According to DFT-HSE06, Pb3BiV3O12 (Cc) has a formation energy per atom of -1.96 eV per atom.
At the vdW-DF2 level, Gd$_3$Ga$_5$O$_{12}$ (No. 230) shows a longitudinal sound velocity of 5.99 km s⁻¹, a v$_T$ of 3.33 km s⁻¹ and a Debye temperature of 471 K. As measured, Gd3Ga5O12 (Ia-3d) has a longitudinal speed of sound of 6.393 km/s (garnet, single crystal, 298 K, Hill average of single-crystal constants, adiabatic, ultrasonic pulse), a transverse speed of sound of 3.528 km/s (garnet, single crystal, 293 K, Hill average of single-crystal constants, adiabatic, ultrasonic pulse) and a Debye temperature of 515 K (garnet, from elastic constants).
According to RPBE, Ti$_4$O$_7$ (No. 2) (remark: in its own antiferromagnetic order) has a magnetic moment of 0.00 Bohr magnetons per atom.
According to vdW-DF3-opt2, 2H-AlN has a G$_{iso}$ of 123 GPa, a tensile modulus (isotropic) of 305 GPa, a polycrystalline Poisson's ratio ν of 0.244, a stiffness matrix element C11 of 383 GPa, a stiffness matrix element C12 of 132 GPa and a stiffness matrix element C13 of 100 GPa. Experimentally, it has a shear modulus of 131 GPa (ceramic, average over several tests, plate impact tests), a Young's modulus of 310 GPa (ceramic, 99.8% pure), a Poisson's ratio of 0.26, a C11 of 410.5 GPa (single crystal, 300 K), a C12 of 145 GPa (wurtzite) and a C13 of 98.9 GPa (single crystal, ultrasonic pulse-echo).
At the DD-RSH-CAM with spin-orbit coupling level, chalcopyrite LiInTe$_2$ (No. 122) (after r2SCAN+rVV10 structural relaxation) shows a computed min. direct gap of 2.48 eV. In the lab, it shows a band gap of 1.46 eV (chalcopyrite).
According to r2SCAN+D3, rutile MnF$_2$ (No. 136) (remark: D3 may have made this false) has a stiffness matrix element C33 of 172 GPa, a stiffness matrix element C44 of 28.1 GPa and a stiffness matrix element C66 of 74.4 GPa. When MnF2 (P42/mnm) is measured, the C33 is 169.1 GPa (single crystal, 200 K, ultrasonic velocity), the C44 is 30.9 GPa (295 K, average of earlier room-temperature measurements) and the C66 is 67.7 GPa (rutile, single crystal, ultrasonic light diffraction).
According to evGW0, Tl$_6$SeI$_4$ (No. 128) (after r2SCAN+rVV10 structural relaxation) has a computed min. direct gap of 2.57 eV. As measured, it has a band gap of 1.86 eV (tetragonal, direct).
At the PBE0 level, EuMg$_2$Sb$_2$ (No. 164) (remark: in its own antiferromagnetic order) shows a magnetic moment of 0.00 Bohr magnetons per atom. Experiment gives it a saturation moment per atom of 1.4 μB (trigonal CaAl2Si2-type, single crystal, in a saturating field, 1.8 K, isothermal magnetization up to 5.5 T).
At the SCAN level, olivine-type BeAl$_2$O$_4$ shows a G$_{iso}$ of 166 GPa, a tensile modulus (isotropic) of 404 GPa, a polycrystalline Poisson's ratio ν of 0.220, a stiffness matrix element C11 of 452 GPa, a stiffness matrix element C12 of 129 GPa and a stiffness matrix element C13 of 112 GPa. In the lab, it shows a shear modulus of 160 GPa (chrysoberyl, single crystal, 298 K, isotropic average), a Young's modulus of 470 GPa (chrysoberyl, single crystal, approximate value) and a Poisson's ratio of 0.3.
At the DFT-HSE06 level, P$_2$Se$_5$ (No. 14) (after r2SCAN+rVV10 structural relaxation) shows a computed energy gap of 1.99 eV.
At the DFT-HSE06 level, Ca$_4$Al$_6$WO$_{16}$ (No. 217) shows an atomic volume of 15.3 A^3/atom. In the lab, it shows a volume of 14.85 Å³/atom (diffraction).
According to PBE+D3, B2 YRh (No. 221) has a formation energy per atom of -0.84 eV per atom. In the lab, it shows a formation enthalpy of -152 kJ/mol (298 K, high temperature calorimetry).